Simulation summary

Crystal & Symmetry & Method & Volume [Å³/atom] & observed \\
\hline
In4Bi2SeS7 & Cm, no. 8 & r²SCAN & 26 & - \\
Sn3Ge2 & R3m & r²SCAN & 30 & - \\
Sr3YZn4 & P4/mmm, no. 123 & r2SCAN+D3(BJ)-ATM & 27 & - \\
CsRbHg3Sn2S8 & P1, no. 1 & optB88-vdW & 30 & - \\
perovskite CaPbO3 & - & GGA-PBEsol & 14 & - \\
MgPtNiAl & F-43m & EAM (force field) & 16 & - \\
ordered Sn0.8Ge0.2Te & I4, no. 79 & GGA-PBEsol & 30 & - \\
Ti7Fe6 & R-3m, no. 166 & EAM (force field) & 14 & - \\
Sc3NiC4 & Immm & r²SCAN & 11 & - \\
Ba3LaRuZnO8 & Amm2, no. 38 & r²SCAN & 15 & - \\
HgCd3S2Se2 & Cm, no. 8 & HSE06 & 27 & - \\
ZnTe & Pmmn, no. 59 & HSE06 & 31 & ZnTe (F-43m): volume = 28.22 Å³/atom (diffraction) \\